Calculated properties

DFT-r2SCAN run on Lu3Zr2N2 in P-3m1 finished: atomic volume = 18.6 Å3/atom
r2SCAN+rVV10 run on KPt2Te3 in R-3m finished: atomic volume = 29.3 Å3/atom
DFT-r2SCAN run on VZn3Ga3 in R-3m finished: atomic volume = 15.6 Å3/atom
DFT-r2SCAN run on V4Au2C2N in P-3m1 finished: atomic volume = 11.4 Å3/atom
r2SCAN+U run on Ti7Cl16 in P21/c finished: atomic volume = 24.3 Å3/atom; vs measured: Ti7Cl16 (Pnnm): volume = 21.57 Å³/atom (diffraction)
r2SCAN+rVV10 run on PbVO3 in P4mm finished: atomic volume = 13.2 Å3/atom; vs measured: volume = 13.53 Å³/atom (300 K, diffraction)
DFT-PBEsol run on KNb2O4 in Pmmn finished: atomic volume = 14.3 Å3/atom
DFT-r2SCAN run on ordered Hf0.5Zr0.5Ni3 in P6_3/mmc finished: atomic volume = 12.7 Å3/atom